Computed values

| Crystal | Space group | Case | Theory | Calculated electronic band gap [eV] | lab value |
|---|---|---|---|---|---|
| AlInPSb | R3m | biaxial ε$_{∥}$ = +2.4%, (0001) plane | r2SCAN+rVV10 | 0.00 | - |
| GeSc$_{2}$Te$_{4}$ | - | two-dimensional structure | DFT (LDA) | 0.65 | - |
| S | P3$_{2}$21 | -1.5% [1$\bar{1}$00] uniaxial strain | DFT-HSE06 | 2.73 | unstrained S (native sulfur, Fddd): band gap = 2.6 eV (approximate) |
| niobium molybdenum nitride (NbMo$_{3}$N$_{4}$) | P$\bar{3}$m1 | - | DFT-PBEsol | 0.00 | - |
| ordered SnS$_{1.4}$Se$_{0.6}$ | P3m1 | - | PBE0@PBE | 1.76 | SnS1.4Se0.6 (alloy, P-3m1): band gap = 1.8 eV (indirect absorption edge at 5-300 K) |
| InAlMgO4 | R3m | +1.5% shear strain between [11-20] and [0001] | HSE06+D4 | 4.05 | - |
| GaIn$_{4}$BSb$_{6}$ | Cm | - | DFT-PBEsol | 0.00 | - |
| MgZn3O4 | Amm2 | - | GW (G₀W₀@PBE) | 2.79 | MgZn3O4 (alloy, P63mc): band gap = 3.83 eV (film, optical absorption) |
| zirconium titanium bismuth bromide (ZrTiBi$_{2}$Br$_{2}$) | - | two-dimensional structure | DFT-PBE | 0.00 | - |
| NiAl2 | P21/m | - | DFT-r2SCAN | 0.00 | - |
| indium gallium aluminum oxide (In$_{2}$GaAlO$_{6}$) | Cm | +2.25% uniaxial deformation along [010], cell otherwise fixed | DFT (LDA) | 1.84 | - |
| barium titanium oxide (BaTiO$_{3}$) | I4/m | - | DFT-r2SCAN | 2.92 | BaTiO3 (perovskite, P4mm): band gap = 3.3 eV (approximate) |
| SrPbTi2O6 | P4/mmm | - | DFT-PBE | 1.89 | Pb0.5Sr0.5TiO3 (alloy): optical gap = 3.55 eV (film) |
| rubidium sulfide (Rb$_{2}$S$_{3}$) | Cmc2$_{1}$ | biaxial ε$_{∥}$ = +0.5%, (100) plane | HSE06@PBE | 2.32 | - |
| Pt-Pd compound Pt$_{4}$Pd | C2/m | ε$_{biax}$ = +1% in the (001) plane, all other strains zero | DFT-PBEsol | 0.00 | - |
| vanadium sulfide (VS$_{2}$) | P$\bar{3}$m1 | at the lattice parameters of HfS$_{2}$ | DFT-PBEsol | 0.00 | - |